B3PW91 run on 1T-HfSe2 (P-3m1), +0.75% shear strain between [11-20] and [0001] (remark: doubtful: the step to a band edge, which was taken from another method's bands, may not hold here) finished: calculated VBM–CBM gap = 1.4 eV [measured: unstrained HfSe2 (P-3m1): band gap = 1.1 eV]
DFT-PBE run on TiGe (F-43m) finished: calculated VBM–CBM gap = 0.2 eV
GFN1-xTB (tight binding) run on wurtzite SiGe (P6_3mc) finished: calculated VBM–CBM gap = 0.5 eV [measured: Si0.5Ge0.5 (alloy, amorphous): optical gap = 1.45 eV (film, hydrogenated a-Si,Ge:H, about 50 at.% Ge, glow discharge, Tauc plot)]
DFT-PBE run on MgZnTe2 (P3m1) finished: calculated VBM–CBM gap = 1.5 eV